First-principles data

Q: What does r2SCAN give for CoMoSi4 (space group Cmmm)?
A: The computed band gap is 0.0 eV.

Task: estimate the PW91 result for Cs$_{2}$Pb$_{2}$Cl$_{3}$Br$_{3}$ (space group P$\bar{4}$m2, tetragonal).
Answer: computed band gap 2.0 eV
Experimentally, CsPbBr1.5Cl1.5 (alloy, Pnma) has a band gap of 2.6 eV (diffuse reflectance).

Q: What does rev-vdW-DF2 give for Ag$_{2}$TaNbO$_{6}$ (space group R3, rhombohedral)?
A: The computed band gap is 1.8 eV.

Task: estimate the PW91 result for GaF$_{3}$ (space group R$\bar{3}$c, rhombohedral).
Answer: computed band gap 5.1 eV
Experiment gives it a band gap of 9.6 eV (rhombohedral).

Task: estimate the SCAN result for Y$_{2}$Pb$_{2}$O$_{7}$ (space group Fd$\bar{3}$m, cubic).
Answer: computed band gap 0.0 eV

Task: estimate the PBEsol result for ordered PbSe$_{0.875}$Te$_{0.125}$ (space group C2/m, monoclinic) (-1% (100) biaxial strain).
Answer: computed band gap 0.0 eV

Task: estimate the revTPSS result for ordered Ta$_{0.4}$Nb$_{0.6}$C (space group P$\bar{6}$m2, hexagonal).
Answer: computed band gap 0.0 eV

Task: estimate the PBE+D3 result for InGaNSb (space group P3m1) (+1% biaxial strain in the (0001) plane).
Answer: computed band gap 0.0 eV

Task: estimate the GLLB-SC result for Be$_{2}$ZnH$_{6}$ (space group C222, orthorhombic).
Answer: computed band gap 8.4 eV

Q: What does HSE06@PBE give for GeSi3O8 (space group C2/m)?
A: The computed band gap is 5.9 eV.

Task: estimate the PBE result for LiInTe$_{2}$ (space group R3m, rhombohedral) (+1% (0001) biaxial strain) (remark: doubtful: so small a gap may close between the k-points).
Answer: computed band gap 0.0 eV
Measurements on unstrained LiInTe2 (tetragonal, I-42d) find a band gap of 1.5 eV (direct).

Q: What does HSE06 give for a two-dimensional (2D) nanosheet of BiSbSeTe$_{2}$?
A: The computed band gap is 1.1 eV.

Q: What does PBE0 give for CuPt-ordered Ga$_{0.5}$Al$_{0.5}$As?
A: The computed band gap is 2.4 eV.

Task: estimate the HSE06@PBE result for ordered Hg$_{0.25}$Mg$_{0.75}$S (space group Cm, monoclinic).
Answer: computed band gap 2.6 eV

Q: What does HSE06@PBE give for Ba$_{2}$PbGeF$_{12}$ (space group C2/m, monoclinic)?
A: The computed band gap is 5.5 eV.

Task: estimate the GW (G0W0@PBE) result for AlPO$_{4}$ (space group I$\bar{4}$, tetragonal) (+2% biaxial strain in (001), no Poisson relaxation).
Answer: computed band gap 8.9 eV
In the lab, unstrained AlPO4 (phase not stated) shows an optical gap of 8.1 eV.

Q: What does LDA give for Sn (space group Fmmm)?
A: The computed band gap is 0.0 eV.
As measured, Sn (α) has a band gap of 0.0 eV (0 K, direct).

Task: estimate the PBEsol+D3(BJ) result for a two-dimensional (2D) nanosheet of GaS.
Answer: computed band gap 2.6 eV

Task: estimate the revPBE result for tetragonal perovskite PbTiO$_{3}$ (+0.75% axial strain in the [110] direction).
Answer: computed band gap 2.1 eV

Task: estimate the HSE06@PBE result for W2S3Se (space group Pm).
Answer: computed band gap 1.3 eV

Q: What does PBEsol give for FePtPd$_{2}$ (space group Fm$\bar{3}$m, cubic) (external pressure of 4 GPa)?
A: The computed band gap is 0.0 eV.

Task: estimate the WC result for SnSi$_{3}$CGe$_{3}$ (space group Cm, monoclinic) (-2.25% biaxial strain in (001), no Poisson relaxation) (remark: doubtful: the gap is so narrow that the bands may be crossed or inverted).
Answer: computed band gap 0.1 eV

Task: estimate the HSE06@PBE result for MgCd$_{2}$O$_{3}$ (space group P$\bar{3}$m1, trigonal) (+2% biaxial strain in (0001), no Poisson relaxation).
Answer: computed band gap 1.7 eV

Q: What does PBEsol give for IrPtCo2Cu2 (space group P3m1) (+1.5% uniaxial strain along [0001], other dimensions held)?
A: The computed band gap is 0.0 eV.

Task: estimate the r2SCAN result for Mg$_{2}$CdZnSe$_{4}$ (space group P4/mmm, tetragonal).
Answer: computed band gap 0.0 eV

Task: estimate the HSE03 result for CuInO$_{2}$ (space group Pna2$_{1}$, orthorhombic).
Answer: computed band gap 1.4 eV

Q: What does PBE give for V$_{3}$Co$_{4}$NiSi$_{4}$ (space group Pm, monoclinic) (-2.4% (001) biaxial strain)?
A: The computed band gap is 0.0 eV.

Q: What does HSE06@PBE give for Li$_{2}$TaNbO$_{6}$ (space group Pmm2, orthorhombic)?
A: The computed band gap is 4.4 eV.

Q: What does WC give for WMoO6 (space group P21)?
A: The computed band gap is 1.1 eV.

Q: What does HSE06@PBE give for cubic BaZrO$_{3}$ (+2% biaxial strain in (111), no Poisson relaxation)?
A: The computed band gap is 4.8 eV.
Experimentally, unstrained BaZrO3 (Pm-3m) has a band gap of 5.1 eV (powder, UV-vis diffuse reflectance).

Task: estimate the HSE06@PBE result for ordered SnS$_{0.5}$Se$_{1.5}$ (space group P$\bar{3}$m1, trigonal) (+0.5% (0001) biaxial strain).
Answer: computed band gap 1.3 eV

Q: What does HSE06@PBE give for HgGa2S4 (space group Ama2) (+1.2% biaxial strain in the (001) plane)?
A: The computed band gap is 1.6 eV.
In the lab, unstrained HgGa2S4 (I-4) shows a band gap of 2.84 eV (single crystal, photoelectric measurements).